Computed values

Compound, Space group, Case, Theory, Remark, Result, experiment
Mg2Be3S2Se3, #160, -, PET-OMAD-S (machine-learned potential), -, cell volume per atom 19.1 Å^3/atom, -
WRh7, Fm-3m, -, OFR2, -, formation energy per atom -0.11 eV/atom, -
ordered In0.25Ga0.75P0.75As0.25, #160, -1.5% biaxial strain in the (0001) plane, CHGNet 0.3.0+D3(BJ) (machine-learned potential), -, lowest optical phonon frequency at Γ (imaginary shown as negative) 28.03 1/cm, -
LaTaSi3, #194, -, PBEsol, -, electron-phonon resistivity at 300 K 46.4 μΩ-cm, -
Ag2NiO2, #166, -, HISS, doubtful: it relaxed to a cell whose proportions differ from the given one's by over 8%, electronic density of states near the Fermi level (within about 0.2 eV) 0.264 states/eV per atom; spin polarization near the Fermi level 75.02 %; maximum spin magnetic moment on a single atom 1.623 Bohr magnetons, -
ordered Ga0.5Al0.5N, #129, "+1.6% biaxial strain in the (001) plane, other dimensions held", PBEsol, -, E(ε) − E(0) 7.115 meV atom⁻¹; direction-averaged in-plane stress σip (positive for tension) 8.346 GPa, -
NbPdS2, #166, -, PET-OMat-S (machine-learned potential), -, bulk modulus K 97 GPa, -
Ti3Cu3SiGe2, #189, -, HSE06, -, lowest optical phonon frequency at Γ (imaginary shown as negative) 133.4 1/cm, -
MgLaNi2P2, #164, -0.5% biaxial strain in the (11-20) plane, r2SCAN, -, lowest optical phonon frequency at Γ (imaginary shown as negative) 113.9 1/cm, -
La3Te2S, P-3m1, -, HSE06, -, electronic density of states near the Fermi level (within about 0.2 eV) 0.530 states/eV per atom; Voigt–Reuss–Hill shear modulus 28.28 GPa; E_Hill 74.27 GPa; elastic stiffness c11 103.1 GPa; elastic stiffness c12 36.91 GPa; elastic stiffness c13 57.98 GPa, -
PtAu2, #164, -, HSE06, without LO-TO splitting, highest-frequency Γ mode without LO–TO splitting 141 1/cm, -
PNO2F6, #12, -, r2SCAN+D3(BJ), -, cell volume per atom 11.7 Å^3/atom, -
ordered CdSi0.5Ge0.5N2, #82, -, MACE-MPA-0+D3(BJ) (machine-learned potential), -, transverse elastic wave velocity in the polycrystal 3.180 km s⁻¹; Debye temperature (elastic) 457.1 K, -
Sr3La2O6, #139, -, r2SCAN+D3(BJ)-ATM, -, ⟨ε∞⟩ 3.771; direction-averaged n(0) 1.942; signed birefringence (nε − nω) 0.010, -
TiVW2N2, Imm2, -, r2SCAN, -, cell volume per atom 11.5 Å^3/atom, -
Fe4AlGa3Ge4, I4mm, -, LDA, -, electronic density of states near the Fermi level (within about 0.4 eV) 0.607 states/eV per atom, -
NbGa, #63, -, BEEF-vdW, -, cell volume per atom 16.8 Å^3/atom, -
AuGeSb, #198, -, HISS, doubtful, electronic density of states near the Fermi level (within about 0.4 eV) 0.247 states/eV per atom, -
Ni2GeO4, Fd-3m, +1% biaxial strain in the (001) plane, PBEsol, -, maximum spin magnetic moment on a single atom 1.562 Bohr magnetons; E(ε) − E(0) 1.771 meV atom⁻¹; direction-averaged in-plane stress σip (positive for tension) 2.840 GPa, "unstrained Ni2GeO4 (cubic, Fd-3m): ordered moment 2.2 μB (for Ni, 4.2 K)"
MgAg2SnS4, #111, -, r2SCAN+D3(BJ)-ATM, without LO-TO splitting, highest-frequency Γ mode without LO–TO splitting 351 1/cm, -
zinc-blende GaN, -, -1% biaxial strain in the (110) plane, PET-MAD-S 1.6 (machine-learned potential), -, cell volume per atom 11.2 Å^3/atom, unstrained GaN (P63mc): volume 11.52 Å³/atom (diffraction)
SrSiAs2, I-42d, -, r2SCAN, -, ⟨ε∞⟩ 9.403; direction-averaged n(0) 3.066, -
Ba2CuAgO8, #1, -, PBEsol, doubtful: it relaxed to a cell whose proportions differ from the given one's by over 8%, hole effective mass mh* harmonically averaged over directions 2.671 m_0; Voigt–Reuss–Hill shear modulus 16.55 GPa; E_Hill 44.58 GPa; maximum zone-centre phonon frequency ω_max of the modelled cell 1197 1/cm; ΔH_mix relative to BaCuO4 (P-1) and BaAgO4 (P-1) 4.255 meV atom⁻¹; Poisson's ratio νH in the Hill approximation 0.347, -
Ga2AlPSb2, Imm2, -, PET-OMAD-S (machine-learned potential), without LO-TO splitting, highest-frequency Γ mode without LO–TO splitting 377 1/cm, -
LiO, #136, at 6 GPa, PBEsol, -, cell volume per atom 8.6 Å^3/atom, LiO (P63/mmc) at ambient pressure: volume 8.47 Å³/atom (diffraction)
ZrNi2Si2, #139, "-2.25% biaxial strain in the (110) plane, other dimensions held", r2SCAN+rVV10, -, electronic density of states near the Fermi level (within about 0.2 eV) 0.522 states/eV per atom; E(ε) − E(0) 20.25 meV atom⁻¹; direction-averaged in-plane stress σip (positive for tension) -11.35 GPa, -
RbHS, #63, at 6 GPa, HSE06, -, "calculated direct gap Eg,dir 4.221 eV", -
Ba2Ag2SeTeCl2, P4mm, -, MN12-L, -, effective mass of electrons 0.29 m_0, -
Ga3AlN3As, #156, +1.2% shear strain between [1-100] and [11-20], r2SCAN, -, lowest optical phonon frequency at Γ (imaginary shown as negative) 63.34 1/cm, -
SrLaAgSe3, Cmcm, -, r2SCAN, -, cell volume per atom 27.8 Å^3/atom, -
hexagonal ZnSe, -, -, WC, -, cell volume per atom 23.0 Å^3/atom, volume 22.39 Å³/atom (diffraction)
In3P2Sb, #44, -, TM, doubtful: it includes the strain energy of another functional's geometry, formation energy per atom -0.09 eV/atom, -